DFT results

crystal; space group; system; method; remark; result; lab value
Sn2Zr2SSe7; No. 156; -; rev-vdW-DF2; -; average volume per atom 25.4 Å^3/atom; -
SnSi7C8; No. 6; -; LDA; -; electron band mass 0.34 m_e; -
Ga2NAs; No. 8; -; r²SCAN; -; "shortest Ga–neighbor distance in the first coordination shell 1.939 Å; maximum first-shell bond length around gallium 2.387 Å"; -
SnGeSSe; No. 160; -; r²SCAN; -; formation enthalpy -0.28 eV atom⁻¹; -
Cu2ScAlO4; No. 10; -; PBEsol; -; static εr 12.2; -
La2YAlO6; No. 12; -; r²SCAN; -; "D_calc 6.236 g/cm^3; avg. NN distance rNN 2.046 Å; lattice parameter a 9.769 Å; b-axis lattice constant 5.644 Å; c lattice constant 5.711 Å; cell angle beta (conventional cell) 124.1 degrees"; -
CuAu-ordered GaAlN2; -; uniaxial strain ε = +1.5% along [001]; PBE; without LO-TO splitting; highest-frequency Γ mode without LO–TO splitting 672 cm^-1; -
δ-NbN; -; -; PET-MAD-S 1.6 (machine-learned potential); -; "isotropic shear modulus μ (Hill approximation) 74.43 GPa; E_VRH 203.2 GPa; elastic stiffness c11 560.6 GPa; elastic stiffness c12 96.44 GPa; elastic stiffness c44 26.06 GPa"; shear modulus = 165 GPa (Voigt average of elastic constants measured by neutron scattering), Young's modulus = 360 GPa (cubic, 298 K), C11 = 608 GPa (295 K, neutron scattering), C12 = 134 GPa (295 K, neutron scattering), C44 = 117 GPa (295 K, neutron scattering)
WMoS4; No. 164; -0.5% (0001) biaxial strain; r2SCAN+D3(BJ)+SOC; -; theoretical Eg^dir 1.450 eV; unstrained WMoS4 (alloy, P63/mmc): smallest direct gap = 1.92 eV (80 K, reflectance)
LiCdC12; No. 191; -; r²SCAN; -; density of states N(E) averaged over approximately EF ± 0.4 eV 0.125 states/eV per atom; -
Ge2ZrSnO6; No. 160; +1% (10-10) biaxial strain; LAK; -; theoretical band gap Eg 2.63 eV; -
CdZnF4; No. 65; -; HSE06; -; theoretical Eg^dir 5.314 eV; -
ferroelectric LiTaO3; No. 161; -; r²SCAN; -; average volume per atom 10.5 Å^3/atom; volume = 10.57 Å³/atom (293 K, diffraction)
YGaO3; No. 194; -; PBEsol; -; static εr 24.8; -
CeRu2Si2; No. 139; -1% (001) biaxial strain; PBEsol; -; "lattice parameter a 4.113 Å; c lattice constant 9.676 Å; D_calc 8.084 g/cm^3; avg. NN distance rNN 2.523 Å; shortest Ru–neighbor distance in the first coordination shell 2.361 Å; maximum first-shell bond length around ruthenium 2.361 Å"; unstrained CeRu2Si2 (I4/mmm): a = 4.19, c = 9.78 Å
hexagonal CuSe; -; -; rev-vdW-DF2; -; density of states N(E) averaged over approximately EF ± 0.4 eV 0.332 states/eV per atom; -
Zn2SSe; P-4m2; -; r2SCAN+D3(BJ); -; "elastic stiffness c33 101.6 GPa; elastic stiffness c44 46.59 GPa; ν (Hill average) 0.306; longitudinal sound speed in the polycrystalline material 4.970 km/s; polycrystalline shear wave velocity 2.627 km/s; Debye temperature derived from elastic moduli 318.7 K"; -
Ge2SiN4; No. 6; +1% (001) biaxial strain; PBE+D3(BJ); -; electron band mass 0.36 m_e; -
Sr2TiSnO6; P4/mmm; -; PBE; -; theoretical Eg^dir 2.402 eV; -
NaHTeO4; No. 14; -; PBE; -; electron band mass 0.59 m_e; -
WMoGeSi3; No. 38; [010] axis strained by -2.25%, remaining dimensions unchanged; r²SCAN; doubtful; density of states N(E) averaged over approximately EF ± 0.2 eV 0.083 states/eV per atom; -
In5AlN6; No. 8; at p = 10 GPa; PBEsol; -; "maximum first-shell bond length around nitrogen 2.167 Å; relative volume variation -5.887 %"; -
PdNi3GeSi; Pmma; at 1.5 GPa; PET-OMat-S (machine-learned potential); -; average volume per atom 12.4 Å^3/atom; -
Li2PdH4; No. 139; -; r²SCAN; -; electron band mass 0.35 m_e; -
MnCl2; -; 2D sheet, in the CoCl2 lattice; rVV10; -; largest atomic spin magnetic moment 4.430 μ_B; -
cubic ZrO2; Fm-3m; -; PBEsol; -; relative total energy (P42/nmc phase taken as zero) 20.77 meV per atom; -
BiRuO3; No. 161; -; PBE; -; formation enthalpy -0.93 eV atom⁻¹; -
CuBiS2; Pnma; -; r2SCAN+D3(BJ); -; theoretical Eg^dir 0.884 eV; band gap = 1.65 eV
Al3B3N5P; No. 156; -; HSE06; -; theoretical band gap Eg 1.76 eV; -
In5Al3P7As; No. 8; under biaxial strain of +3% in the (001) plane, other dimensions fixed; GFN1-xTB (tight binding); -; "E_strained − E_unstrained 19.10 meV per atom; average in-plane stress (tensile positive) 3.916 GPa"; -
ZrNBr; -; 2D sheet, -1% in-plane biaxial strain; TPSS; -; theoretical Eg^dir 2.171 eV; -
B1 LaP; -; under biaxial strain of +2.4% in the (001) plane, other dimensions fixed; PBE; -; "avg. NN distance rNN 3.027 Å; shortest P–neighbor distance in the first coordination shell 3.027 Å; maximum first-shell bond length around phosphorus 3.099 Å"; -